| crystal | symmetry | system | functional | remark | result | measured |
|---|---|---|---|---|---|---|
| Tm2CdS4 | Fd-3m | on the r2SCAN structure | DD-RSH-CAM | 4f levels left out | calculated band gap 2.69 eV | band gap = 2.4 eV (spinel) |
| Heusler Co2TiSi | - | - | optB86b-vdW | - | lattice constant a 5.717 Å | a = 5.77 Å |
| rocksalt YbS | - | - | r2SCAN | the same as its TO mode, since it is a metal in this method | LO phonon at Γ 226 cm⁻¹ | zone-centre LO phonon = 272 cm⁻¹ (300 K) |
| Rb2CuCl4 | Cmce | - | r²SCAN+U+rVV10 | - | bulk modulus 22 GPa | - |
| orthorhombic Cs2SO4 | - | - | optB86b-vdW | - | lattice constant a 8.223 Å; lattice constant b 6.218 Å; lattice constant c 10.887 Å | a = 8.239, b = 6.256, c = 10.937 Å (diffraction, on the paper's own axes) |
| NaBa4Sb3O12 | Im-3m | - | r²SCAN+rVV10 | - | lattice constant a 8.267 Å | a = 8.221 Å (cubic) |
| Na2Zn3(SeO3)4 | C2/c | - | revTPSS | - | lattice constant a 12.361 Å; lattice constant b 6.751 Å; lattice constant c 14.630 Å; cell angle β 89.87 degrees | - |
| galaxite (MnAl2O4) | - | - | r²SCAN+D4 | - | spin moment of Mn 3.94 μB | ordered moment = 3.7 μB (spinel, for Mn, neutron diffraction) |
| fluorite-type PbF2 | - | - | LDA | - | calculated band gap 4.25 eV | band gap = 5.0 eV (cubic) |
| orthorhombic GeSe | - | - | BEEF-vdW | - | formation energy -0.25 eV/atom | formation enthalpy = -50.3 kJ/mol (298.15 K) |
| Cs3As | P63cm | on the r2SCAN+rVV10 structure | HSE06 with spin-orbit coupling | - | calculated least direct gap 0.69 eV | - |
| rock-salt SrO | Fm-3m | on the r2SCAN structure | G0W0@r²SCAN | - | calculated band gap 5.65 eV | band gap = 5.8 eV |